Simulation summary

PBEsol run on costibite cobalt sulfoantimonide, at 5 gigapascals finished: average volume per atom = 15.9 Å3/atom [observed: CoSbS (Pmn21) at ambient pressure: volume 17.15 Å³/atom (diffraction)]
SevenNet-0 (machine-learned potential) run on Mn6RuPdN2 in No. 123, +1.5% equibiaxial strain in (001), other strain components zero finished: energy relative to the unstrained structure = 1.523 meV per atom, average in-plane stress (tensile positive) = 1.285 GPa
PBEsol run on theta-tantalum(III) nitride in No. 187, -3% equibiaxial strain in (0001) finished: ε⊥ (normal to the (0001) plane) = 1.235 %
PBE run on In3GaSe4, sheet, uniaxial ΔL/L0 = +1.2% along the in-plane direction orthogonal to a shortest lattice vector finished: energy relative to the unstrained structure = 0.599 meV per atom, uniaxial stress as force per unit width (positive for tension) = 0.594 N/m
WC run on Li3Bi in P63/mmc, +0.8% uniaxial strain along [11-20] finished: calculated bandgap = 0.35 eV [observed: unstrained Li3Bi (Fm-3m): band gap 0.7 eV (thermal gap)]
LAK run on germanium(II) selenide, sheet, εyy = +1.6%, other strain components zero, y in-plane and ⊥ shortest lattice vector finished: energy relative to the unstrained structure = 1.673 meV per atom, uniaxial stress as force per unit width (positive for tension) = 0.569 N/m
PBEsol run on CuAuO2 in R-3m (remark: doubtful) finished: average volume per atom = 11.7 Å3/atom
CHGNet 0.3.0 (machine-learned potential) run on Te3MoO12 in No. 25 (remark: without LO-TO splitting) finished: highest phonon wavenumber at q = 0 (without LO–TO splitting) = 879 cm^-1
PBEsol run on Zr5CN4 in I4/m finished: density of states within about 0.2 eV of the Fermi energy = 0.293 states/eV per atom
r2SCAN run on VCuO4 in No. 74, [001] axis strained by +3%, remaining dimensions unchanged finished: average nearest-neighbor distance = 1.756 angstrom, shortest V–neighbor distance in the first coordination shell = 1.672 angstrom, maximum distance from V to its first-shell neighbors = 1.672 angstrom
HSE06 run on CdMn2ZnSe4 in No. 6 (remark: not the ground state) finished: largest on-site spin moment = 4.513 Bohr magnetons
PET-OMAD-S (machine-learned potential) run on HgTlAlTe4 in I-4 finished: Hill shear modulus = 13.65 GPa, E_Hill = 35.05 GPa, elastic tensor component C11 = 39.42 GPa, elastic tensor component C12 = 24.79 GPa, elastic tensor component C13 = 19.99 GPa, elastic tensor component C33 = 35.84 GPa